Task: estimate the DFT-PBE result for ScNbBO (Cmcm).
Answer: formation energy -1.78 eV atom⁻¹

Task: estimate the r²SCAN fit to orders result for La2Co3O2Se4 (P-4m2) (transition: Néel).
Answer: Weiss temperature θ from a fit to spin-configuration energies -929 K and width of the magnon spectrum from mapping the energies of magnetic orders onto a spin model 96 meV

Task: estimate the DFT-HSE06 result for Cs2TlAsCl6 (Fm-3m).
Answer: computed bandgap energy 2.05 eV

Task: estimate the DFT-PBE result for Li3As (P6_3/mmc).
Answer: computed direct gap Eg^dir 1.77 eV

Task: estimate the HSEsol result for Li2CdSiS4 (Pmn21).
Answer: magnetization M 0.00 μB/atom

Q: What does DFT-r2SCAN give for CaNpAl4 (F-43m)?
A: The atomic volume is 20.8 Å^3/atom.

Task: estimate the HSEsol result for TlAuS2 (P4/mbm).
Answer: formation energy -0.17 eV atom⁻¹

Q: What does r²SCAN+rVV10 give for Ir2Bi7I3 (Cm)?
A: The atomic volume is 34.4 Å^3/atom.

Task: estimate the DFT-HSE06 result for cubic double perovskite Ba2BiTaO6.
Answer: computed direct gap Eg^dir 3.72 eV
In experiments on Ba2BiTaO6 (R-3), the band gap is 3.2 eV (film, 40 nm, optical absorption).

Q: What does DFT-HSE06 give for BaAuAs (P6_3/mmc)?
A: The computed bandgap energy is 0.00 eV.

Q: What does DFT-r2SCAN give for K2NpO4 (I4/mmm)?
A: The crystallographic density Dx is 5.17 g/cm^3, the E_hull (compound itself excluded from the hull) is -76 meV per atom and the cohesive energy of the solid is 5.21 eV atom⁻¹.

Q: What does r²SCAN+rVV10, harmonic give for Ca3SbN (Pm-3m)?
A: The lowest Γ-point optical phonon frequency (r2SCAN, negative if imaginary) is 118 cm-1, the r2SCAN wavenumber of the highest optical mode at Γ excluding the non-analytical term is 330 cm-1, the ω_min at cell-doubling q-points (r2SCAN, negative if imaginary) is 76 cm-1, the r²SCAN minimum phonon frequency (negative if imaginary, otherwise set to 0) is 0 cm-1, the maximum phonon frequency (r2SCAN) is 481 cm-1 and the r2SCAN phonon frequency averaged over all modes is 208 cm-1.